DFT results

Q: What does PBE+D3(BJ) give for Sb2Te3 [R-3m] (-0.5% biaxial strain in the (0001) plane)?
A: The energy relative to the unstrained cell is 0.365 meV/atom and the mean in-plane stress, positive in tension is -0.367 GPa.

Q: What does GGA-PBEsol give for intermetallic CoCuAl2 [P4/mmm]?
A: The formation energy is -0.43 eV per atom.

Q: What does GGA-PBE give for cubic WO3 ([110] axis strained by -1.5%, remaining dimensions unchanged) (remark: without LO-TO splitting)?
A: The highest zone-center phonon is 606 cm⁻¹.

Q: What does PET-MAD-S 1.6 (machine-learned potential) give for rock-salt ScN [Fm-3m] (remark: without LO-TO splitting)?
A: The highest zone-center phonon is 364 cm⁻¹.
In the lab, ScN (Fm-3m) shows a highest zone-centre phonon of 340.7 cm⁻¹ (film, spectroscopic ellipsometry).